First-principles data

[PBEsol] Y3CuO (space group Cmcm): crystallographic density Dx = 5.86 g/cc, energy relative to competing phases = 4 meV per atom, N(EF) = 0.81 per eV per atom
[r²SCAN+rVV10] La2I2Cl (space group R-3m): area-normalized exfoliation energy = 14.12 meV/Å^2
[r2SCAN] Ba₇NbO₁₆Sr₈ (space group R-3m, #166): E_f = -2.73 eV per atom
[r2SCAN] BaBi4O9 (space group Cmc21): calculated band gap = 0.00 eV
[HSE06] I₂ORb₄ (space group I4/mmm, #139): calculated band gap = 2.02 eV
[r²SCAN+rVV10] As₂GeIn₄S (100) (space group I-4, #82): specific surface energy = 0.90 J/m2
[r2SCAN] zinc-blende PoZn: γ_(001) for the most stable termination = 0.322 J/m2
[r2SCAN] Ca₇F₁₆La (111) (space group Fm-3m, #225): specific surface energy = 0.41 J/m2
[r2SCAN] Li₂O₃V (space group C2/m, #12): G = 79 GPa, modulus of elasticity in tension = 194 GPa
[r²SCAN+rVV10] Ta2PtSe7 (space group C2/m): area-normalized exfoliation energy = 22.4 meV/Å^2, exfoliation energy excluding the vdW contribution = 4.43 meV/Å^2
[HSE06] I₃Y₂ (space group C2/m, #12): calculated band gap = 0.88 eV
[r²SCAN+rVV10] CuHf₃O (space group Cmcm, #63): volume per atom = 15.6 A^3/atom
[r2SCAN] SrFeTeO6 (space group C2): highest magnetic moment on any atom = 3.12 μ_B, magnetization = 0.00 T, FM stabilisation energy against the most favourable competing order = -5 meV per magnetic atom
[r2SCAN] CNiTi₃ (011) (space group Cmcm, #63), non-spin-polarized: WF = 3.95 eV
[r²SCAN+rVV10] GaKTe₂ (space group I-42d, #122): crystallographic density Dx = 4.30 g/cc, energy relative to competing phases = 51 meV per atom, E_coh per atom = 3.03 eV per atom
[r²SCAN+rVV10] A15 NiV₃: volume per atom = 12.4 A^3/atom
[r2SCAN] GaN₃Ti₄ (space group P6₃/mmc, #194), interstitial helium atom: Eb of one added He atom = -3.33 eV, volume occupied by a single inserted He atom = 6.7 Å3, net spin moment change of the simulation cell after inserting one helium atom = 0.00 μ_B
[r²SCAN0] LuO₂₇Sr₂₆ (space group Fm-3m, #225): volume per atom = 16.7 A^3/atom
[HSE06] BaSiP2 (space group C2/c): calculated minimum direct band gap = 1.45 eV, calculated band gap with SOC = 1.44 eV
[the study of a defect in HSE06 (with r²SCAN+rVV10's lattice and size correction)] O₅V₂ (space group Pnma, #62), oxygen-site chlorine: HSE06 donor ionization energy = 1.43 eV, depth of the deepest CTL from the closest band edge (HSE06 hybrid functional) = 1.43 eV
[HSE06] CuInS₅Zn₃ (space group P1, #1): calculated minimum direct band gap = 2.22 eV
[evGW0] N₄WZn₃ (space group Pmn2₁, #31): calculated band gap = 3.96 eV [measured: band gap 4.0 eV (powder, diffuse reflectance)]
[r2SCAN] P₂Pt₃S₈ (0001) (space group P-3m1, #164): specific surface energy = 0.07 J/m2
[r2SCAN] BeNi (110) (space group Pm-3m, #221), non-spin-polarized: WF = 5.22 eV
[r2SCAN] Fe2CoSn (space group F-43m), dilute Au solute: Au solution enthalpy = 0.06 eV, ΔH_sol(Au) at saturation = 0.35 eV, Au solute misfit volume ΔV = 10.0 Å3
[HSE06] CaSe₄Tm₂ (space group Pnma, #62): volume per atom = 26.1 A^3/atom
[HSE06] As₂Cu₉S₁₂Sb (space group I-42m, #121): formation energy E_f of the most favorable swap defect between two different elements = 0.01 eV
[r²SCAN+rVV10] CsCl-type BiTh (321): WF = 3.69 eV
[r2SCAN] CuNiSi₂Y (space group I-4m2, #119): formation energy E_f of the most favorable swap defect between two different elements = -0.13 eV
[r2SCAN] RhO2 (space group P42/mnm): bulk modulus B = 256 GPa
[r2SCAN] Hf₈N₅ (space group P-4m2, #115): E_f = -1.48 eV per atom
[r2SCAN] inverse perovskite InLa₃N: crystallographic density Dx = 6.67 g/cc, E_coh per atom = 4.83 eV per atom, N(EF) = 0.439 per eV per atom [measured: density 6.821 g/cm³ (cubic, calculated from X-ray lattice parameter)]